Calculated properties

crystal, symmetry, case, measured, method, remark, result
2H β-GaSe, -, at 0.5 GPa, GaSe (P63/mmc) at ambient pressure: band gap = 2.0 eV, GW (G₀W₀@HSE06), -, computed VBM–CBM gap 2.24 eV
MnRuPdAl, F-43m, -, -, mBEEF, not the ground state, atomic volume 13.6 A^3/atom
Cs2CaMgP2, P-4m2, -, -, PET-MAD-S 1.6 (machine-learned potential), -, c44 13.36 GPa; ν_VRH 0.217; longitudinal sound speed in the polycrystalline material 3.689 km s⁻¹; polycrystalline transverse sound velocity 2.217 km s⁻¹; ΘD (elastic) 230.3 K
Na3Ca3AsSb2, P-62m, -, -, SCAN+rVV10, doubtful: the cell isn't fully relaxed, ΔHf -0.92 eV atom⁻¹